Computed values

1. Zr3C2N [P-3m1]: DFT (PBEsol) average volume per atom 12.4 Å3/atom
2. TiCrAlC [P-6m2]: DFT (PBEsol) average volume per atom 12.1 Å3/atom
3. NaLi5O6 [R32]: r²SCAN50 average volume per atom 8.8 Å3/atom
4. MgAu2Zn [Immm]: DFT (r2SCAN) average volume per atom 16.4 Å3/atom
5. Ba5Au2O8 [I4/mmm]: DFT (r2SCAN) average volume per atom 17.5 Å3/atom
6. La3Ru2Cu4 [C2/m]: r²SCAN+SOC average volume per atom 20.8 Å3/atom
7. ZrTiO4 [C2/m]: DFT (r2SCAN) average volume per atom 13.0 Å3/atom
8. Ag2Al2SSe3 [C2]: DFT (r2SCAN) average volume per atom 23.6 Å3/atom
9. BaAuSn [P6_3/mmc]: DFT (PBEsol) average volume per atom 30.8 Å3/atom
10. YAgSe2 [P-3m1]: DFT (r2SCAN) average volume per atom 24.1 Å3/atom
11. Ti3VRu8Ni4 [I4/mmm]: hybrid DFT (HSE06) average volume per atom 12.8 Å3/atom
12. AsP2S6 [P-31m]: r²SCAN+D3(BJ) average volume per atom 18.8 Å3/atom
13. Mn6Pt2PdNi [P4mm]: PET-OMat-S (machine-learned potential) average volume per atom 14.1 Å3/atom
14. ZnInGaSnN4 [Pm]: DFT (r2SCAN) average volume per atom 13.5 Å3/atom
15. Cd2SnO4 [C2/m]: MACE-MPA-0 (machine-learned potential) average volume per atom 14.0 Å3/atom [experiment: Cd2SnO4 (Pbam): volume 12.51 Å³/atom (diffraction)]
16. TaNb2W3 [P4/mmm]: PET-OMat-S (machine-learned potential) average volume per atom 17.1 Å3/atom
17. Al5PAsSb3 [R3m]: DFT (PBEsol) average volume per atom 26.0 Å3/atom
18. TiGaO3 [R3c]: DFT (r2SCAN) average volume per atom 10.3 Å3/atom
19. WSnS4 [P1]: rVV10 average volume per atom 21.8 Å3/atom
20. BTeS [P-1]: DFT-LDA average volume per atom 23.7 Å3/atom
21. RbMnO4 [Pnma]: DFT (r2SCAN) average volume per atom 17.1 Å3/atom [experiment: volume 17.42 Å³/atom (diffraction)]
22. PbCd3Se2Te2 [Pmm2]: DFT (r2SCAN) average volume per atom 34.7 Å3/atom
23. Ba4SiGeO8 [Pm]: hybrid DFT (HSE06) average volume per atom 18.3 Å3/atom
24. MgYCoCu3 [R3m]: DFT (PBEsol) average volume per atom 14.6 Å3/atom